First-principles data

Crystal & Symmetry & Case & Functional & Average volume per atom [Å³/atom] & experiment \\
\hline
Li₃SnB₅O₁₀ & #2 & - & r2SCAN & 11 & - \\
Ti₄Fe₄Si₇ & #139 & - & r2SCAN & 13 & - \\
Ca₄Cu₃Al & #25 & - & r2SCAN & 25 & - \\
CsSbTeO6 & Imma & - & r2SCAN & 15 & - \\
Bi₃ZrGe₆O₁₈ & #143 & - & r2SCAN & 15 & - \\
HfSe2Cl2 & C2/m & - & HSE06+D3 & 23 & - \\
La₁₀Pb₃Sb₃ & #189 & - & r2SCAN+rVV10 & 34 & - \\
Tl₄SiS₄ & #9 & - & r2SCAN+rVV10 & 27 & - \\
Be₂SnSiP₄ & #82 & - & HSE06 & 18 & - \\
FeCo3Al2 & P4/mmm & - & r2SCAN & 11 & - \\
Tm₃Pt₅ & #63 & - & r2SCAN & 19 & - \\
ScInTe₃ & #160 & - & r2SCAN & 34 & - \\
Fe₆Co & #166 & - & r2SCAN & 12 & - \\
As₂TeSe₂ & #14 & - & r2SCAN & 30 & - \\
Ra₁₁Sb₁₀ & #71 & - & r2SCAN+rVV10 & 42 & - \\
CsSnSe₃ & #2 & - & r2SCAN & 36 & - \\
Ba₁₅CaSn₈O₃₂ & #8 & - & r2SCANh & 16 & - \\
LiZr₃Te₆ & #164 & - & r2SCAN+D4 & 29 & - \\
tetragonal inverse spinel zinc germanate & - & - & HSE06 & 10 & Zn2GeO4 (R-3): volume = 13.41 Å³/atom (diffraction) \\
CaFeAsO5 & P-1 & - & r2SCAN+U & 11 & - \\
thorium oxytelluride & #129 & - & r2SCANh & 24 & volume = 21.47 Å³/atom (diffraction) \\
Ca₂ZnO₃ & #36 & - & r2SCAN & 15 & - \\
molybdenum & #229 & spin-restricted & r2SCAN & 16 & Mo (Im-3m): volume = 15.58 Å³/atom (diffraction) \\
aluminum antimonate & #60 & - & r2SCAN & 10 & - \\
NbMoS₄ & #6 & - & rev-vdW-DF2 & 18 & - \\
tricadmium silicate & #129 & - & r2SCAN+rVV10 & 13 & - \\
UMoO₅ & #54 & - & r2SCAN+U & 14 & volume = 13.80 Å³/atom (293 K, diffraction) \\
Sr3Zn2Bi4 & C2/m & - & r2SCAN+rVV10 & 31 & - \\
K₂MoF₅ & #19 & - & r2SCAN+U & 17 & - \\
Rb₃SbSe₃ & #198 & - & r2SCAN+rVV10 & 37 & volume = 37.37 Å³/atom (diffraction) \\
Cu₂SiSe₃ & #44 & - & r2SCAN+rVV10 & 20 & - \\
YIrSi & #62 & - & r2SCAN & 18 & - \\